Calculated properties

Task: estimate the hybrid DFT (HSE06) result for orthorhombic Li<sub>2</sub>AgAs (space group Cmcm, No. 63).
Answer: calculated band gap 0.48 eV

Task: estimate the hybrid DFT (HSE06) result for cubic K<sub>4</sub>CdBr<sub>6</sub> (space group Im-3m, No. 229).
Answer: calculated band gap 4.13 eV

Q: What does DFT (PBE) give for tetragonal CsRb<sub>2</sub>KAu<sub>4</sub> (space group P4/mmm, No. 123)?
A: The calculated band gap is 1.94 eV.

Task: estimate the hybrid DFT (HSE06) result for triclinic Ag<sub>3</sub>HgVO<sub>4</sub> (space group P1, No. 1).
Answer: calculated band gap 2.13 eV

Task: estimate the hybrid DFT (HSE06) result for cubic Na<sub>2</sub>AgSb (space group F-43m, No. 216).
Answer: calculated band gap 0.29 eV

Q: What does DFT (r2SCAN) give for MnTiN2 (space group P2/c)?
A: The calculated band gap is 0.00 eV.

Task: estimate the GW (G0W0 from r²SCAN) result for orthorhombic InS (space group Pnnm) (start: r²SCAN).
Answer: calculated band gap 1.89 eV
Experiment gives it a band gap of 2.07 eV (β, orthorhombic, indirect).

Q: What does r²SCAN+rVV10 give for monoclinic Ba<sub>2</sub>BiNbN<sub>2</sub> (space group P2<sub>1</sub>/m, No. 11)?
A: The calculated band gap is 0.99 eV.

Task: estimate the hybrid DFT (HSE06) result for rhombohedral Na<sub>4</sub>BeN<sub>2</sub> (space group R-3m, No. 166).
Answer: calculated band gap 1.27 eV

Q: What does hybrid DFT (HSE06) give for monoclinic Cd<sub>4</sub>SbI<sub>5</sub> (space group Cm, No. 8)?
A: The calculated band gap is 2.34 eV.

Task: estimate the hybrid DFT (HSE06) result for rhombohedral HgB<sub>2</sub>S<sub>4</sub> (space group R-3, No. 148).
Answer: calculated band gap 3.64 eV

Task: estimate the hybrid DFT (HSE06) result for orthorhombic RbSnIBr<sub>2</sub> (space group Pnma, No. 62).
Answer: calculated band gap 1.47 eV

Q: What does hybrid DFT (HSE06) give for rhombohedral BaTeBr<sub>6</sub> (space group R-3, No. 148)?
A: The calculated band gap is 2.36 eV.

Task: estimate the G0W0 with spin-orbit coupling result for Sr2GaSbO6 (space group I4/m).
Answer: calculated band gap 3.88 eV
Experimentally, Sr2GaSbO6 (I4/m) has a band gap of 3.52 eV (powder, 295 K, diffuse reflectance).

Task: estimate the r²SCAN+U+rVV10 result for Ni2SiO4 (space group Cmmm).
Answer: calculated band gap 3.64 eV

Q: What does hybrid DFT (HSE06) give for Zn<sub>2</sub>SiO<sub>4</sub> phase II?
A: The calculated band gap is 4.74 eV.
When Zn2SiO4 (willemite, R-3) is measured, the band gap is 5.4 eV.